Compound  Space group  Functional  Result  expt.
Hg2NI  Fd-3m  r2SCAN+rVV10  electron density-of-states effective mass 0.21 m₀; electron effective mass in the lightest direction 0.22 m₀; heaviest principal electron mass 0.22 m₀; interband spacing to the next-higher band at the electron band edge 2.09 eV; density of states effective mass of holes m_dh 7.77 m₀; minimum eigenvalue of the hole effective-mass tensor 2.47 m₀  -
monoclinic AgSbI4  P2/m, monoclinic  r2SCAN+rVV10  electron density-of-states effective mass 0.41 m₀; electron effective mass in the lightest direction 0.21 m₀; heaviest principal electron mass 0.75 m₀; interband spacing to the next-higher band at the electron band edge 0.81 eV; density of states effective mass of holes m_dh 2.89 m₀; minimum eigenvalue of the hole effective-mass tensor 0.77 m₀  -
ZnAlSbSe  Pmm2  r2SCAN+rVV10  electron density-of-states effective mass 0.18 m₀; electron effective mass in the lightest direction 0.15 m₀; heaviest principal electron mass 0.26 m₀; interband spacing to the next-higher band at the electron band edge 1.33 eV; density of states effective mass of holes m_dh 0.80 m₀; minimum eigenvalue of the hole effective-mass tensor 0.12 m₀  -
monoclinic RbAuI3  C2/m, monoclinic  r2SCAN+rVV10  electron density-of-states effective mass 1.10 m₀; electron effective mass in the lightest direction 0.11 m₀; interband spacing to the next-higher band at the electron band edge 2.72 eV; density of states effective mass of holes m_dh 1.06 m₀; minimum eigenvalue of the hole effective-mass tensor 0.25 m₀; hole effective mass in the heaviest direction 2.98 m₀  -
tellurite (tellurium dioxide)  -  DFT-r2SCAN  electron density-of-states effective mass 0.59 m₀; electron effective mass in the lightest direction 0.32 m₀; heaviest principal electron mass 0.97 m₀; interband spacing to the next-higher band at the electron band edge 0.54 eV; density of states effective mass of holes m_dh 1.29 m₀; minimum eigenvalue of the hole effective-mass tensor 0.88 m₀  -
cubic Cs2CdVBr6  Fm-3m, cubic  r2SCAN+U+rVV10  electron density-of-states effective mass 0.30 m₀; minimum energy separation to the next conduction band for states near the CBM 0.22 eV; electron effective mass in the lightest direction 0.31 m₀; heaviest principal electron mass 0.31 m₀; interband spacing to the next-higher band at the electron band edge 0.27 eV; density of states effective mass of holes m_dh 4.83 m₀  -
hexagonal LuHS  P-6m2, hexagonal  r2SCAN+D4  electron density-of-states effective mass 0.31 m₀; minimum energy separation to the next conduction band for states near the CBM 2.24 eV; electron effective mass in the lightest direction 0.24 m₀; heaviest principal electron mass 0.55 m₀; interband spacing to the next-higher band at the electron band edge 2.74 eV; density of states effective mass of holes m_dh 0.29 m₀  -
monoclinic zirconium trisulfide  P21/m, monoclinic  r2SCAN+rVV10  electron density-of-states effective mass 1.30 m₀; electron effective mass in the lightest direction 0.38 m₀; heaviest principal electron mass 6.59 m₀; interband spacing to the next-higher band at the electron band edge 0.58 eV; density of states effective mass of holes m_dh 2.20 m₀; minimum eigenvalue of the hole effective-mass tensor 0.46 m₀  hole mass = 0.87 m_e (along b, nano-ARPES)
orthorhombic FeGeSe2  Pmn21, orthorhombic  DFT-r2SCAN  electron density-of-states effective mass 4.98 m₀; electron effective mass in the lightest direction 2.02 m₀; interband spacing to the next-higher band at the electron band edge 0.52 eV; density of states effective mass of holes m_dh 1.14 m₀; minimum eigenvalue of the hole effective-mass tensor 0.17 m₀; energy separation between the highest and second-highest valence bands at the VBM k-point 0.72 eV  -
trigonal CsCu3S2  P-3m1, trigonal  r2SCAN+rVV10  electron density-of-states effective mass 1.24 m₀; electron effective mass in the lightest direction 0.39 m₀; heaviest principal electron mass 0.67 m₀; interband spacing to the next-higher band at the electron band edge 1.86 eV; density of states effective mass of holes m_dh 1.54 m₀; minimum eigenvalue of the hole effective-mass tensor 0.71 m₀  -
monoclinic CaSb2O4  C2/m, monoclinic  r2SCAN+rVV10  electron density-of-states effective mass 2.14 m₀; electron effective mass in the lightest direction 0.72 m₀; heaviest principal electron mass 7.44 m₀; interband spacing to the next-higher band at the electron band edge 0.23 eV; density of states effective mass of holes m_dh 2.21 m₀; minimum eigenvalue of the hole effective-mass tensor 0.72 m₀  -
GaSe  C2/m  r2SCAN+rVV10  electron density-of-states effective mass 0.83 m₀; electron effective mass in the lightest direction 0.26 m₀; heaviest principal electron mass 1.26 m₀; interband spacing to the next-higher band at the electron band edge 0.76 eV; density of states effective mass of holes m_dh 1.40 m₀; minimum eigenvalue of the hole effective-mass tensor 0.57 m₀  GaSe (phase not stated): electron mass = 0.3 m_e (along c, direct-gap conduction band minimum), hole mass = 0.5 m_e (density-of-states, approximate value, p-type, Hall constant)
BaAu2S2  I41/amd  r2SCAN+rVV10  electron density-of-states effective mass 0.81 m₀; electron effective mass in the lightest direction 0.29 m₀; heaviest principal electron mass 0.55 m₀; interband spacing to the next-higher band at the electron band edge 0.00 eV; density of states effective mass of holes m_dh 1.96 m₀; minimum eigenvalue of the hole effective-mass tensor 0.59 m₀  -
SnSiO4  Cmmm  DFT-r2SCAN  electron density-of-states effective mass 0.30 m₀; electron effective mass in the lightest direction 0.28 m₀; heaviest principal electron mass 0.33 m₀; interband spacing to the next-higher band at the electron band edge 3.78 eV; density of states effective mass of holes m_dh 1.43 m₀; minimum eigenvalue of the hole effective-mass tensor 1.36 m₀  -
FeOCl-type zirconium nitride iodide  -  r2SCAN+rVV10  electron density-of-states effective mass 1.25 m₀; electron effective mass in the lightest direction 0.31 m₀; interband spacing to the next-higher band at the electron band edge 1.78 eV; density of states effective mass of holes m_dh 0.71 m₀; minimum eigenvalue of the hole effective-mass tensor 0.19 m₀; hole effective mass in the heaviest direction 1.72 m₀  -
orthorhombic TlIn3Br4  Amm2, orthorhombic  DFT-r2SCAN  electron density-of-states effective mass 0.42 m₀; electron effective mass in the lightest direction 0.18 m₀; heaviest principal electron mass 0.37 m₀; interband spacing to the next-higher band at the electron band edge 1.06 eV; density of states effective mass of holes m_dh 0.72 m₀; minimum eigenvalue of the hole effective-mass tensor 0.20 m₀  -
orthorhombic disulfur dibromide  Aea2, orthorhombic  r2SCAN+rVV10  electron density-of-states effective mass 4.98 m₀; electron effective mass in the lightest direction 2.27 m₀; heaviest principal electron mass 41.07 m₀; interband spacing to the next-higher band at the electron band edge 0.03 eV; density of states effective mass of holes m_dh 6.53 m₀; minimum eigenvalue of the hole effective-mass tensor 0.81 m₀  -
orthorhombic CaSnI4  Pmm2, orthorhombic  DFT-r2SCAN  electron density-of-states effective mass 1.16 m₀; electron effective mass in the lightest direction 0.10 m₀; heaviest principal electron mass 26.21 m₀; interband spacing to the next-higher band at the electron band edge 1.33 eV; density of states effective mass of holes m_dh 0.97 m₀; minimum eigenvalue of the hole effective-mass tensor 0.39 m₀  -
orthorhombic NaSn2N3  Cmc21, orthorhombic  r2SCAN+rVV10  electron density-of-states effective mass 0.19 m₀; electron effective mass in the lightest direction 0.16 m₀; heaviest principal electron mass 0.22 m₀; interband spacing to the next-higher band at the electron band edge 2.70 eV; density of states effective mass of holes m_dh 3.67 m₀; minimum eigenvalue of the hole effective-mass tensor 0.88 m₀  -
rhombohedral scandium oxychloride  R-3m, rhombohedral  DFT-r2SCAN  electron density-of-states effective mass 4.75 m₀; electron effective mass in the lightest direction 1.10 m₀; interband spacing to the next-higher band at the electron band edge 0.84 eV; density of states effective mass of holes m_dh 4.42 m₀; minimum eigenvalue of the hole effective-mass tensor 1.76 m₀; hole effective mass in the heaviest direction 2.73 m₀  -
rhombohedral LuAuO2  R-3m, rhombohedral  DFT-r2SCAN  electron density-of-states effective mass 0.69 m₀; electron effective mass in the lightest direction 0.37 m₀; heaviest principal electron mass 0.97 m₀; interband spacing to the next-higher band at the electron band edge 3.20 eV; density of states effective mass of holes m_dh 3.30 m₀; minimum eigenvalue of the hole effective-mass tensor 0.50 m₀  -
SrMg2P2  P-3m1  DFT-r2SCAN  electron density-of-states effective mass 1.40 m₀; electron effective mass in the lightest direction 0.30 m₀; heaviest principal electron mass 1.77 m₀; interband spacing to the next-higher band at the electron band edge 2.43 eV; density of states effective mass of holes m_dh 1.77 m₀; minimum eigenvalue of the hole effective-mass tensor 0.68 m₀  -
orthorhombic silver copper sulfide  Cmme, orthorhombic  DFT-r2SCAN  electron density-of-states effective mass 0.235 m₀; electron effective mass in the lightest direction 0.104 m₀; heaviest principal electron mass 1.054 m₀; interband spacing to the next-higher band at the electron band edge 1.50 eV; density of states effective mass of holes m_dh 0.866 m₀; minimum eigenvalue of the hole effective-mass tensor 0.454 m₀  -
cubic Lu2SnSe4  Fd-3m, cubic  r2SCAN+rVV10  electron density-of-states effective mass 4.02 m₀; electron effective mass in the lightest direction 0.68 m₀; heaviest principal electron mass 0.68 m₀; interband spacing to the next-higher band at the electron band edge 0.38 eV; density of states effective mass of holes m_dh 3.96 m₀; minimum eigenvalue of the hole effective-mass tensor 0.60 m₀  -
hexagonal SrIn2P2  P63/mmc, hexagonal  r2SCAN+rVV10  electron density-of-states effective mass 0.11 m₀; electron effective mass in the lightest direction 0.09 m₀; heaviest principal electron mass 0.14 m₀; interband spacing to the next-higher band at the electron band edge 0.79 eV; density of states effective mass of holes m_dh 0.30 m₀; minimum eigenvalue of the hole effective-mass tensor 0.08 m₀  -
cubic silver iodide  Fm-3m, cubic  r2SCAN+rVV10  electron density-of-states effective mass 0.60 m₀; electron effective mass in the lightest direction 0.28 m₀; heaviest principal electron mass 0.28 m₀; interband spacing to the next-higher band at the electron band edge 4.73 eV; density of states effective mass of holes m_dh 4.68 m₀; minimum eigenvalue of the hole effective-mass tensor 0.50 m₀  AgI (phase not stated): electron mass = 0.53 m_e (weighted average over directions)
rhombohedral magnesium tin nitride  R-3m, rhombohedral  DFT-r2SCAN  electron density-of-states effective mass 0.201 m₀; electron effective mass in the lightest direction 0.199 m₀; heaviest principal electron mass 0.221 m₀; minimum vertical separation between the two lowest conduction bands near the CBM 2.16 eV; density of states effective mass of holes m_dh 5.798 m₀; minimum eigenvalue of the hole effective-mass tensor 0.884 m₀  -
monoclinic Ag2ZnSiO4  Pc, monoclinic  DFT-r2SCAN  electron density-of-states effective mass 0.35 m₀; electron effective mass in the lightest direction 0.31 m₀; heaviest principal electron mass 0.42 m₀; interband spacing to the next-higher band at the electron band edge 3.45 eV; density of states effective mass of holes m_dh 12.74 m₀; minimum eigenvalue of the hole effective-mass tensor 2.35 m₀  -
tetragonal KMnP  P4/nmm, tetragonal  r2SCAN+rVV10  electron density-of-states effective mass 3.70 m₀; electron effective mass in the lightest direction 1.44 m₀; heaviest principal electron mass 1.60 m₀; interband spacing to the next-higher band at the electron band edge 0.00 eV; density of states effective mass of holes m_dh 2.85 m₀; minimum eigenvalue of the hole effective-mass tensor 0.51 m₀  -
β-cristobalite silica  Fd-3m, cubic  DFT-r2SCAN  electron density-of-states effective mass 0.61 m₀; electron effective mass in the lightest direction 0.61 m₀; heaviest principal electron mass 0.61 m₀; interband spacing to the next-higher band at the electron band edge 3.66 eV; density of states effective mass of holes m_dh 11.08 m₀; minimum eigenvalue of the hole effective-mass tensor 1.79 m₀  SiO2 (amorphous): electron mass = 0.5 m_e (film, tunnelling effective mass, thermally grown thin oxide, Fowler-Nordheim tunnelling)
monoclinic Sr4PbSn  P21/m, monoclinic  r2SCAN+rVV10  electron density-of-states effective mass 0.33 m₀; electron effective mass in the lightest direction 0.12 m₀; heaviest principal electron mass 0.61 m₀; interband spacing to the next-higher band at the electron band edge 0.32 eV; density of states effective mass of holes m_dh 0.73 m₀; minimum eigenvalue of the hole effective-mass tensor 0.15 m₀  -
orthorhombic BiBr2Cl  Pnma, orthorhombic  r2SCAN+rVV10  electron density-of-states effective mass 1.64 m₀; electron effective mass in the lightest direction 0.41 m₀; heaviest principal electron mass 1.28 m₀; interband spacing to the next-higher band at the electron band edge 0.15 eV; density of states effective mass of holes m_dh 2.99 m₀; minimum eigenvalue of the hole effective-mass tensor 1.58 m₀  -